Calculated properties

Ga2PAs (Cm), +0.8% uniaxial strain along [001] / DFT (PBEsol) / mean atomic volume 21.4 Å3/atom
half-Heusler ZrCoBi, -1.5% uniaxial strain along [001] / DFT (PBEsol) / energy difference ΔE with respect to the unstrained lattice 3.282 meV atom⁻¹ / σ_uniaxial (tensile > 0) -3.654 GPa
MoRh9 (P-6m2) / PET-MAD-S 1.6 (machine-learned potential) / E_f -0.02 eV atom⁻¹
Cu2MoS4 (copper(I) tetrathiomolybdate), isolated sheet / DFT (PBEsol) / CBM depth below vacuum 4.48 eV
ordered Al0.125In0.125Ga0.75Sb (F-43m), +1% biaxial strain in the (110) plane / PET-OMat-S (machine-learned potential) / energy difference ΔE with respect to the unstrained lattice 1.756 meV atom⁻¹ / average of the two in-plane principal stresses (tension taken as positive) 0.893 GPa
24R-silicon carbide, +1.5% uniaxial strain along [11-20] / RPBE / calculated E_g (direct) 2.800 eV; vs experiment: unstrained SiC (3C, F-43m): smallest direct gap = 6.0 eV (298 K)
HfCrN2 (Imm2) / DFT (PBE) / density 10.14 g/cm3 / mean distance to the closest neighbouring atom 2.137 Å / lattice constant a 3.082 Å / b 10.71 Å / c 5.131 Å / average distance from the Cr site to its 6 nearest neighbors 2.182 Å
CoRu (Cmcm) / DFT (PBEsol) / E_f 0.13 eV atom⁻¹
Zn4SnSiO8 (I-4) / rigid-ion Morse (force field) / mean atomic volume 12.4 Å3/atom
In2ScGa2AlN6 (Cm), -0.5% uniaxial strain along [001] / DFT (PBEsol) / hole effective mass (harmonic mean over directions) 1.182 m0 / energy difference ΔE with respect to the unstrained lattice 0.193 meV atom⁻¹ / σ_uniaxial (tensile > 0) -0.905 GPa
Ba3SrTa2O9 (P-3m1) / SevenNet-l3i5 (machine-learned potential) / mean atomic volume 16.1 Å3/atom; vs experiment: Ba3SrTa2O9 (P63/mmc): volume = 16.34 Å³/atom (diffraction)
VMoSe2Te2, isolated sheet / DFT (PBEsol) / N(E) within ~0.2 eV of E_F 0.483 states/eV per atom
ordered Si0.5Ge0.5 (I-4m2), +1% uniaxial strain along [110] / Tersoff (force field) / energy difference ΔE with respect to the unstrained lattice 0.728 meV atom⁻¹ / σ_uniaxial (tensile > 0) 1.086 GPa
C5Si3 (P3m1) / PET-OMAD-S (machine-learned potential) / mean atomic volume 9.0 Å3/atom
ordered Ge0.5Si0.5O2 (P-42_1m), +1% biaxial strain in the (001) plane / DFT (PBEsol) / (001) out-of-plane strain -0.547 %
Sn2NbTiO6 (I4mm) / DFT (PBEsol) / E_f -2.17 eV atom⁻¹